First-principles data

PBE predicts that orthorhombic Sn2HfTiO6 in Pmm2 has an average volume per atom of 14.0 Å³ per atom.

LDA+U gives tetragonal BST50 in P4/mmm (in the BaSrHf2O6 lattice) (remark: doubtful) an orientationally averaged effective hole mass (harmonic average) of 1.236 mₑ.

PET-OMat-S (machine-learned potential) gives tetragonal MnCo3 in P4/mmm a Voigt–Reuss–Hill shear modulus of 74.17 GPa, a Young's modulus E in the Hill approximation of 190.8 GPa, a C11 of 194.7 GPa, a C12 of 128.6 GPa, a C13 of 125.1 GPa and a C33 of 189.6 GPa.

HSEsol gives trigonal GaAlAs2 in P3m1 a computed E_g of 1.65 eV.

LDA gives a nanosheet of TlGeTe a work function Φ of 5.35 eV.

PBEsol predicts that monoclinic Pt2Bi3As in P21 (in the Pt2Bi3P lattice) has a mean distance to the closest neighbouring atom of 2.626 Å and an average of the 4 shortest interatomic distances from the As site of 2.601 Å.

GW (G₀W₀@PBEsol) gives rhombohedral scandium aluminate in R3c a computed E_g of 7.33 eV.

r2SCAN+rVV10 predicts that rock-salt NaBr in Fm-3m (remark: doubtful; without LO-TO splitting) has a highest Γ-point phonon frequency of 146 1/cm. Experiment gives NaBr (Fm-3m) a highest zone-centre phonon of 135 cm⁻¹ (film, far-infrared transmission).

r2SCAN+D3(BJ) gives 1T-titanium ditelluride in P-3m1 (remark: without LO-TO splitting) a highest Γ-point phonon frequency of 275 1/cm.

PBE gives rhombohedral AgIn2 in R3m (at p = 0.5 GPa) an average volume per atom of 23.5 Å³ per atom. In the lab, AgIn2 (I4/mcm) at ambient pressure shows a volume of 22.17 Å³/atom (diffraction).

PBEsol gives tetragonal TiAuCu2 in P4/mmm a density of electronic states g(E) within roughly 0.2 eV on either side of the Fermi level of 0.806 states/eV per atom, an average Fermi velocity of 2.574 10⁵ m/s, a spin polarization around the Fermi energy of 23.78 % and a largest atomic spin magnetic moment of 0.276 Bohr magnetons.

LDA gives rhombohedral AlVGe2 in R3m (at p = 10 GPa) an average volume per atom of 15.7 Å³ per atom.